First-principles data

Q: What does rev-vdW-DF2 give for AgCsCl4 (space group C2/c)?
A: The atomic volume is 29.9 Å³ per atom.

In the lab, ZrGeTe4 (Cmc21) shows a volume of 29.04 Å³/atom (150 K, diffraction).
Q: What does vdW-DF3-opt2 give for ZrGeTe4 (space group Cmc21)?
A: The atomic volume is 29.3 Å³ per atom.

Q: What does r2SCAN+rVV10 give for La2BiTe (space group R-3m)?
A: The atomic volume is 35.1 Å³ per atom.

Task: estimate the r²SCAN result for WSi (space group P4/nmm).
Answer: atomic volume 14.0 Å³ per atom

Q: What does r²SCAN give for Nd3AgSiS7 (space group P63)?
A: The atomic volume is 22.1 Å³ per atom.

Task: estimate the r²SCAN result for V2NbC (space group Cmmm).
Answer: atomic volume 12.7 Å³ per atom

Task: estimate the r2SCAN0 result for HfZn2O4 (space group C2/m).
Answer: atomic volume 12.6 Å³ per atom

Task: estimate the r²SCAN result for Ga2MgSc (space group P4/mmm).
Answer: atomic volume 17.9 Å³ per atom

In experiments on Na6Cu9P8O32 (P-1), the volume is 11.40 Å³/atom (diffraction).
Q: What does r2SCAN+U give for Na6Cu9P8O32 (space group P-1)?
A: The atomic volume is 11.4 Å³ per atom.

When NdPO4 (P21/c) is measured, the volume is 12.14 Å³/atom (diffraction).
Q: What does r²SCAN give for NdPO4 (space group P6222)?
A: The atomic volume is 15.5 Å³ per atom.

Q: What does r²SCAN give for Ta3TmC4 (space group Cmmm)?
A: The atomic volume is 11.8 Å³ per atom.

Task: estimate the r2SCAN+rVV10 result for GaBe2CuTe4 (space group I-4).
Answer: atomic volume 24.5 Å³ per atom

Task: estimate the r²SCAN result for Sn2Ir2Ac (space group P4/nmm).
Answer: atomic volume 22.7 Å³ per atom

Q: What does r2SCAN+rVV10 give for GaCdAsS (space group Pmn21)?
A: The atomic volume is 23.6 Å³ per atom.

Task: estimate the r2SCAN+rVV10 result for InLa3Te6 (space group P21/m).
Answer: atomic volume 34.0 Å³ per atom

Task: estimate the r²SCAN result for ZnGa2GeN4 (space group I-42m).
Answer: atomic volume 11.3 Å³ per atom

Experiment gives ZnSrO2 (Pnma) a volume of 13.90 Å³/atom (diffraction).
Q: What does r²SCAN give for ZnSrO2 (space group Pnma)?
A: The atomic volume is 13.8 Å³ per atom.

Q: What does r²SCAN give for SnGe2O6 (space group C2/c) (nonmagnetic calculation)?
A: The atomic volume is 13.3 Å³ per atom.

Task: estimate the r2SCAN+U result for Fe3PaO8 (space group Cm).
Answer: atomic volume 11.7 Å³ per atom

Task: estimate the r2SCAN+rVV10 result for chalcopyrite SnCdAs2 (space group I-42d).
Answer: atomic volume 28.0 Å³ per atom

Experiment gives BiPO4 (P3121) a volume of 15.08 Å³/atom (diffraction).
Q: What does r²SCAN give for ximengite (BiPO4)?
A: The atomic volume is 15.3 Å³ per atom.

As measured, GaNdO3 (Pnma) has a volume of 11.44 Å³/atom (diffraction).
Q: What does r²SCAN give for perovskite GaNdO3?
A: The atomic volume is 11.6 Å³ per atom.

Task: estimate the r²SCAN result for Mo3W (space group Pm-3n).
Answer: atomic volume 15.9 Å³ per atom

Q: What does r²SCAN give for FeTa4Ge (space group P4/nbm) (nonmagnetic calculation)?
A: The atomic volume is 16.1 Å³ per atom.

Q: What does r²SCAN give for Al4Mo2Zr (space group I4/mmm)?
A: The atomic volume is 16.4 Å³ per atom.

Task: estimate the GGA-PBEsol result for Zr2Hf2O (space group C2/m).
Answer: atomic volume 18.2 Å³ per atom

Task: estimate the r²SCAN result for Hg2Th3C (space group Cmmm).
Answer: atomic volume 25.2 Å³ per atom

Task: estimate the r²SCAN result for W2Si (space group Fddd).
Answer: atomic volume 14.4 Å³ per atom

Task: estimate the r2SCANh result for Al2InAs3 (space group Cc).
Answer: atomic volume 24.4 Å³ per atom

In the lab, CuC2S2O6F6 (P-1) shows a volume of 13.02 Å³/atom (diffraction).
Task: estimate the r2SCAN+U+rVV10 result for CuC2S2O6F6 (space group P-1).
Answer: atomic volume 12.2 Å³ per atom

Q: What does r²SCAN give for Ga3InO6 (space group Cm)?
A: The atomic volume is 11.7 Å³ per atom.

Q: What does r²SCAN give for Ti2HfN (space group Cmmm)?
A: The atomic volume is 14.8 Å³ per atom.